We ran r²SCAN on Sc6Sb2P in P-62m and found that its density of states N(E) averaged over approximately E_F ± 0.4 eV is 1.062 states/eV per atom.

We ran HISS on orthorhombic EuHfS₃ in Pnma and found that its maximum atom-resolved spin moment is 6.896 Bohr magnetons.

We ran HSE06 on the point defect Zn(Ga) in monoclinic Sc₂GaAlN₄ in Pm (1 out of 4) and found that its energy of substitution is 2.75 eV.

We ran r²SCAN on Sc8Sn2Se3S3 in C2/m and found that its theoretical band-gap energy is 0.00 eV.

We ran GGA-PBEsol on trigonal Ir₇Rh₂(11-20) surface in P-31m (slab thickness = 9.4 Å) and found that its density of states N(E) averaged over approximately E_F ± 0.2 eV is 1.170 states/eV per atom.

We ran LDA on Zn substituting for Tl (next to 3 F and 3 O) in Tl3TeO3F3 in R3 (1 in 9) (remark: doubtful: it includes the strain energy of another functional's geometry) and found that its energy of substitution is -0.05 eV.

We ran HSE06 on the point defect V(C)⁰ (site 2 of 6) in trigonal Ta₃MoSi₂C₆ in P3m1 (48-atom host supercell) and found that its density of states N(E) averaged over approximately E_F ± 0.4 eV is 0.331 states/eV per atom.

When tetragonal Pd₃ZnIn₂(110) surface in P4/mmm (slab thickness = 11.2 Å) is calculated with SevenNet-l3i5 (machine-learned potential), the E_surf is 0.63 J m-2.

When cubic LaAgZn₂(110) surface in Fm-3m (slab thickness = 7.2 Å) is calculated with HISS, the density of states N(E) averaged over approximately E_F ± 0.2 eV is 0.671 states/eV per atom.

We ran r²SCAN on the point defect Ag(Ir) in rhombohedral LaIrNi₂ in R3m (1 out of 8) and found that its a-axis length is 4.238 Å, its lattice constant c is 14.56 Å, its mean dopant–neighbour distance over the 7 closest atoms is 2.652 Å and its atomic volume change ΔΩ/Ω_0 is 0.066 %.

We ran LDA on the point defect Pb(Ru) in B2 TiRu (1 out of 16) (remark: doubtful: it includes the strain energy of another functional's geometry) and found that its energy of substitution is 3.10 eV.

When the point defect W(Mo) in rhombohedral HfZr₂MoC₄ in R3m (1 out of 4) is calculated with r²SCAN (remark: doubtful: the cells may differ in a second way, such as a distortion that only some of them made, so their differences needn't come from the stated change), the density of states N(E) averaged over approximately E_F ± 0.4 eV is 0.238 states/eV per atom.

When the point defect Sbᵢ⁰ in trigonal AuSnSb in P3m1 (27-atom host supercell) is calculated with HSE06, the density of states N(E) averaged over approximately E_F ± 0.4 eV is 0.404 states/eV per atom.

We ran AM05 on tetragonal NaReO₄(001) surface in I4₁/a (slab thickness = 8.7 Å) and found that its electron affinity is 4.24 eV.

When O substituting for N in In4NP3 in Amm2 (1 in 4) is calculated with HSE06, the theoretical E_gap (HOMO-LUMO) is 0.000 eV.

When the point defect Mn(Ni) in L12 Ni₃In (4.17% Mn-doped) is calculated with r2SCAN+rVV10, the density of states N(E) averaged over approximately E_F ± 0.4 eV is 0.722 states/eV per atom, the degree of spin polarisation around E_F is -43.41 %, the total spin moment m_s of the cell is 10.07 Bohr magnetons and the maximum atom-resolved spin moment is 3.781 Bohr magnetons.

When tetragonal SrCuGe in I4₁md is calculated with HSE06, the theoretical band-gap energy is 0.00 eV.

We ran HSE06 on Se substituting for S (site 5 of 6) in NaP2SbS6 in P21 (1 in 24) (remark: doubtful: the cell isn't fully relaxed) and found that its theoretical max. energy gap near E_F is 3.088 eV and its theoretical E_gap (HOMO-LUMO) is 3.088 eV.

When the point defect Ni(Li) (site 2 of 2) in orthorhombic Cs₂Li₃GaO₄ in Ibam (1 out of 12) is calculated with vdW-DF-cx, the total spin moment m_s of the cell is 1 Bohr magnetons and the maximum atom-resolved spin moment is 0.854 Bohr magnetons.

When monoclinic KHfO₃(010) surface in C2/c (slab thickness = 11.4 Å) is calculated with rMS-RPBEl, the electron affinity is 1.74 eV.

We ran MACE-MPA-0 (machine-learned potential) on the point defect V(Co)⁰ (site 2 of 5) in orthorhombic Co₇Ge in Pmm2 (Ge-rich environment, 32 atoms per supercell) and found that its formation enthalpy is 1.18 eV.

When the point defect V(Ni)⁰ (next to 4 Co, 4 Fe and 4 Pt) in orthorhombic Fe₃CoPt₂Ni₂ in Pmmm (32-atom host supercell) is calculated with GGA-PBEsol, the density of states N(E) averaged over approximately E_F ± 0.4 eV is 0.926 states/eV per atom, the degree of spin polarisation around E_F is -34.28 %, the total spin moment m_s of the cell is 47.74 Bohr magnetons and the maximum atom-resolved spin moment is 2.897 Bohr magnetons.

We ran GGA-PBEsol on tetragonal Ta₂Ru₃Co₃ in P4mm and found that its density of states N(E) averaged over approximately E_F ± 0.4 eV is 1.112 states/eV per atom.

In the lab, bulk Rb2ZrCl4Br2 (alloy, Fm-3m) shows an optical gap of 3.78 eV (optical band gap). When monoclinic Rb₂ZrCl₄Br₂(010) surface in C2/m (slab thickness = 10.9 Å) is calculated with HSEsol, the theoretical E_g^dir is 4.486 eV.

When rhombohedral Ba₂BiTaO₆ is calculated with r²SCAN, the a-axis length is 6.094 Å and the lattice constant c is 14.72 Å.

We ran r²SCAN on orthorhombic V₈Ni₇Rh in Imm2 and found that its formation energy is -0.13 eV/atom.

We ran r²SCAN on Pt substituting for Co (next to 6 Sc and 3 Zn) in ScCoZn in P31m (1 in 9) and found that its a-axis length is 6.664 Å, its lattice constant c is 3.585 Å, its mean dopant–neighbour distance over the 9 closest atoms is 2.716 Å and its atomic volume change ΔΩ/Ω_0 is 1.702 %.

We ran GGA-PBEsol on orthorhombic Sc₂CoRh₃Sn₂ in Fmmm and found that its volume per atom is 15.8 Å³ per atom.

We ran GGA-PBEsol on tetragonal ThRh₂B₂C in I4/mmm and found that its formation energy is -0.71 eV/atom.

We ran r²SCAN on the (110) surface of Ti3RhZn2 in P4mm (8.8 Å film) and found that its density of states N(E) averaged over approximately E_F ± 0.2 eV is 0.925 states/eV per atom.

We ran rigid-ion Morse (force field) on monoclinic Si₂GeO₆ in C2 and found that its θ_D from elastic constants is 443.1 K.

When As substituting for S (site 2 of 3) in Zr2S3Te in C2/m (1 in 18) is calculated with r2SCAN+rVV10, the energy of substitution is 2.35 eV.